| compound | symmetry | system | theory | cell volume per atom [Å^3/atom] | experiment |
|---|---|---|---|---|---|
| MoP | P-6m2 | - | PBE | 14.5 | volume = 14.35 Å³/atom (diffraction) |
| A15 Nb3Sb | - | - | SevenNet-l3i5 (machine-learned potential) | 18.7 | volume = 18.24 Å³/atom (diffraction) |
| ordered SnS0.5SeTe0.5 | P3m1, no. 156 | at 6 GPa | LDA | 22.5 | - |
| SrCaPbTiO6 | I-4 | -1.5% biaxial strain in the (001) plane | MACE-MPA-0 (machine-learned potential) | 13.1 | - |
| Sb4N3F3 | C2/m | - | PBE | 16.8 | - |
| 2H-WSe2 | P63/mmc | -2.25% biaxial strain in the (0001) plane | r2SCAN+rVV10 | 20.0 | unstrained WSe2 (P63/mmc): volume = 20.15 Å³/atom (diffraction) |
| SnMoS4 | Cm | - | PBE+D3(BJ) | 19.6 | - |
| In2GeS | R3m, no. 160 | - | PBE | 29.7 | - |
| YScN2 | C2/m, no. 12 | - | PBE | 13.2 | - |
| CdSc2S4 | I-4, no. 82 | - | SCAN | 26.5 | - |
| Mn2CoNiSb2 | R3m, no. 160 | - | PBE | 16.7 | - |
| Bi2OSCl2 | P-4m2, no. 115 | - | PBE+D3(BJ) | 21.7 | - |